tetragonal BaCo2B2 (I4/mmm, no. 139) / HSE06 hybrid DFT / calculated band gap 0.00 eV
cubic trivanadium silicide, substitutional Mo impurity at the Si site (Mo_Si), 1 of 8 replaced / DFT (PBEsol) / substitution energy 1.71 eV
Hf3N4 (R-3m), (11-20) surface, 8.5 Å film / r2SCAN meta-GGA / electron affinity 2.27 eV
(0 1 0)-oriented orthorhombic BaCu2Te2 surface (Pnma, no. 62), 6.6 Å slab / BEEF-vdW / ionization energy 4.07 eV
Fe2CoPt7Ni4 (P4mm), Cu substituting for Ni (site 3 of 4), 12.5% Cu / r2SCAN meta-GGA / density of states within about 0.4 eV of the Fermi level 0.866 states/eV per atom / spin polarisation near the Fermi level -57.15 % / net spin moment of the cell 28.28 μB / largest spin moment on one atom 3.284 μB
GeS2 (Fdd2) / DFT (PBEsol) / volume 27.5 Å³/atom; vs lab value: volume 24.82 Å³/atom (diffraction)
(10-10)-oriented hexagonal La3Ir2PtSn3 surface (P-62m, no. 189), 6.5 Å slab / HSE12s / work function 2.53 eV
RbCO2 (Pbam), F substituting for O (site 1 of 2), 1 in 16 / r2SCAN meta-GGA / net spin moment of the cell 1 μB / largest spin moment on one atom 0.160 μB
monoclinic ordered In0.375Ga0.625Se0.75S0.25 (Pm, no. 6), neutral missing S atom (v_S) (next to 3 Ga), supercell of 32 atoms / DFT-LDA (remark: doubtful: the cell, or its vacuum, may be too small for this result) / calculated widest gap near the Fermi level 0.564 eV / calculated gap between filled and empty levels 0.564 eV
trigonal Mo2Cr2CN3 (P3m1, no. 156) / TPSS / density of states within about 0.4 eV of the Fermi level 0.465 states/eV per atom
rhombohedral Ag2Cu5 (R-3m, no. 166) / EV93 / density of states within about 0.2 eV of the Fermi level 0.287 states/eV per atom
PdAuSb2, (10-10) thin film, around 15 angstroms thick, outermost antimony swapped out for arsenic / DFT (PBEsol) / density of states within about 0.2 eV of the Fermi level 0.462 states/eV per atom
Ti4Nb3 (P21/m), neutral Ti-on-Nb antisite (site 2 of 3), 28-atom cell, Nb-rich / mBEEF (remark: doubtful: it includes the strain energy of another functional's geometry) / defect formation energy -0.08 eV
(0 1 0)-oriented orthorhombic Zr6IrCu5 surface (Cmmm, no. 65), 6.8 Å slab / r²SCAN+SOC / density of states within about 0.2 eV of the Fermi level 1.196 states/eV per atom
tetragonal LaAu2In2 (I4/mmm, no. 139) / OFR2 (remark: doubtful: it includes the strain energy of another functional's geometry) / energy of formation -0.66 eV/atom
tetragonal ordered Ta0.5Nb2.5Ir (P-4m2, no. 115), neutral missing Nb atom (v_Nb) (site 1 of 2), relative to the pure elements, supercell of 32 atoms / optB88-vdW (remark: doubtful: it includes the strain energy of another functional's geometry) / defect formation energy 2.87 eV
PtPd4Cu3 (Pmma), neutral Pd vacancy (site 2 of 2), 32-atom cell, from the pure elements / BEEF-vdW (remark: doubtful: it includes the strain energy of another functional's geometry) / defect formation energy 0.96 eV
monoclinic SrCa3Zn (Cm, no. 8) / DFT (PBEsol) / lowest optical phonon at the zone centre (negative if imaginary) 36.54 cm⁻¹
(11-20)-oriented rhombohedral LaYPS surface (R3m, no. 160), 6.1 Å slab / HSEsol+SOC / work function 2.96 eV
Ba3Pd2Ga2 (Immm), (100) surface, 4.3 Å film / r²SCAN+SOC / density of states within about 0.2 eV of the Fermi level 0.710 states/eV per atom
hexagonal Ba2AgAuSb2 (P-6m2, no. 187) / r²SCAN+SOC / density of states within about 0.4 eV of the Fermi level 0.070 states/eV per atom
orthorhombic Cr4FeIr4 (Imm2, no. 44) / r2SCAN meta-GGA (remark: doubtful: two programs disagree under PBEsol) / volume 12.6 Å³/atom
tetragonal MnCoSi2 (P4/mmm, no. 123), neutral Co on the Mn site (Co_Mn), relative to the pure elements, supercell of 32 atoms / DFT (PBEsol) / defect formation energy 0.35 eV
triclinic ordered GaAlTe1.5Se1.5 (P1, no. 1) / r2SCAN meta-GGA / volume 28.4 Å³/atom